Calculated properties

NaCl-type tin monoselenide, started as Pmmn by rev-vdW-DF2 → average volume per atom 27.4 Å^3/atom [experimental value: volume = 27.27 Å³/atom (diffraction)]
TaFe4Au (F-43m) by RPA@PBEsol (remark: doubtful: it includes the strain energy of another functional's geometry) → formation energy -0.04 eV atom⁻¹
CoPtNi2Si5 (Imm2) by DFT (LDA) (remark: doubtful: it includes the strain energy of another functional's geometry) → formation energy -0.45 eV atom⁻¹
Ba2NiAl (R3m) by DFT-PBEsol → average volume per atom 34.7 Å^3/atom